Calculated properties

HSE06 predicts that ordered Sn0.25Si0.75O2 [No. 25] (ε_[001] = +2%, uniaxial) has a computed lowest direct bandgap of 4.787 eV.

GW (G0W0 from PBE) predicts that orthorhombic germanium(II) sulfide [No. 62] has a computed lowest direct bandgap of 1.534 eV. As measured, it has a smallest direct gap of 1.6 eV (single crystal, room-temperature absorption).

HSE06 gives a free-standing 2D crystal of hafnium(IV) selenide (lattice fixed to that of HfS2) a computed lowest direct bandgap of 2.155 eV.

PBEsol predicts that Hf2SnSiO8 [I-4m2] has a computed lowest direct bandgap of 3.301 eV.

PBE0 gives epsilon-iron monosilicide [No. 198] ((111) plane strained biaxially by -2%) a computed lowest direct bandgap of 2.235 eV. Experimentally, unstrained FeSi (cubic FeSi (B20), P213) has a smallest direct gap of 0.07 eV (single crystal, 7 K, spectroscopic ellipsometry).

GW (G0W0 from PBE) predicts that Mg2RbCsCl6 [No. 187] ((0001) plane strained biaxially by -3%) has a computed lowest direct bandgap of 7.720 eV.

GW (G0W0 from PBEsol) gives cubic SrTiO3 [Pm-3m] (-4.5% biaxial strain in the (111) plane) a computed lowest direct bandgap of 3.486 eV. Measurements on unstrained SrTiO3 (perovskite, Pm-3m) find a smallest direct gap of 3.75 eV (ellipsometry).

PBEsol predicts that titanium(IV) oxide [No. 225] (lattice fixed to that of ZrO2) has a computed lowest direct bandgap of 1.482 eV. As measured, unstrained TiO2 (anatase, I41/amd) has a smallest direct gap of 3.98 eV (experiment quoted from earlier work).

r²SCAN predicts that a free-standing 2D crystal of SnGeRhVS6 has a computed lowest direct bandgap of 0.455 eV.

HSE06@PBE gives MgBa2B6O12 [No. 148] (at 3 GPa) a computed lowest direct bandgap of 7.596 eV.

LDA predicts that Pb7S5Te2 [No. 12] (ε_[010] = +1.5%, uniaxial) has a computed lowest direct bandgap of 0.226 eV.

B3PW91 gives AuAgK4SbAs [No. 8] (under biaxial strain of +1.5% in the (001) plane, other dimensions fixed) a computed lowest direct bandgap of 2.176 eV.

PBEsol gives w-BN [P63mc] (-1.2% uniaxial strain along [1-100]) a computed lowest direct bandgap of 8.154 eV. When BN (hexagonal (layered), P63/mmc) is measured, the smallest direct gap is 6.42 eV (film, 300 K, photocurrent excitation spectroscopy).

HSE06@PBE predicts that NbLi2AsO6 [No. 146] has a computed lowest direct bandgap of 4.668 eV.

vdW-DF gives ordered Sn0.0625Ge0.0625Si0.875 [No. 115] a computed lowest direct bandgap of 0.502 eV.

vdW-DF predicts that Sn2ZrPb3O9 [No. 25] (lattice fixed to that of Pb3ZrTi2O9) has a computed lowest direct bandgap of 1.782 eV.

PBE predicts that Ge5Si3 [P3m1] has a computed lowest direct bandgap of 0.312 eV.

optB88-vdW gives GaScN2 [P3m1] a computed lowest direct bandgap of 2.106 eV.

HSE06@PBE gives a free-standing 2D crystal of zinc(II) chloride (under an in-plane biaxial strain of +1%) a computed lowest direct bandgap of 5.907 eV.

HSE06@PBE predicts that AlIn4BN6 [No. 156] (at 8 GPa) has a computed lowest direct bandgap of 1.179 eV.

r2SCANh predicts that YScO3 [R-3c] has a computed lowest direct bandgap of 5.330 eV.

LDA predicts that cubic perovskite lead metastannate [No. 221] has a computed lowest direct bandgap of 2.399 eV. In the lab, PbSnO3 (Fd-3m) shows a band gap of 2.8 eV (powder, UV-vis diffuse reflectance).

r2SCAN+rVV10 gives rhombohedral moly disulfide a computed lowest direct bandgap of 1.799 eV.

HSE06@PBE gives ZnMg2O3 [No. 164] ((0001) plane strained biaxially by -0.75%) a computed lowest direct bandgap of 5.149 eV.